Within MACE-MPA-0 (machine-learned potential), Zn<sub>2</sub>HfSiO<sub>6</sub> (space group R3, #146) is found to have a volume per atom of 10.3 Å³/atom.
Ga<sub>6</sub>AlSb<sub>7</sub> (space group R3m, #160) (uniaxial [0001] strain of +2.4%, laterally clamped) was studied in PBE, where its strain energy equals 4.690 meV per atom and its uniaxial normal stress (compression negative) equals 2.151 GPa.
Within revPBE, ordered CdS<sub>0.5</sub>Se<sub>0.5</sub> (space group P-4m2, #115) (at the lattice parameters of Hg<sub>2</sub>SSe) is found to have an electron effective mass of 0.08 m₀.
Within r²SCAN, GaAlAsSb (space group R3m) (remark: doubtful: it includes the strain energy of another functional's geometry) is found to have an enthalpy of formation of -0.37 eV per atom.
In experiments on YTaO4 (C2/c), the optical gap is 5.0 eV (single crystal, absorption edge from Tauc plots of polarized transmittance). Within r²SCAN, yttrium tantalate (space group P-4m2, #115) is found to have a calculated lowest direct bandgap of 3.270 eV.
Li<sub>2</sub>SnWO<sub>6</sub> (space group P4/m, #83) was studied in GW (G0W0@PBEsol), where its calculated band gap equals 3.75 eV.
orthorhombic B4 Ge1 Zn1 (space group Pmmm) was studied in PBEsol, where its DOS near E<sub>F</sub> (about ±0.2 eV) equals 0.216 states/eV per atom.
GaIn<sub>5</sub>N<sub>6</sub> (space group P3m1, #156) was studied in PBE, where its volume per atom equals 15.4 Å³/atom.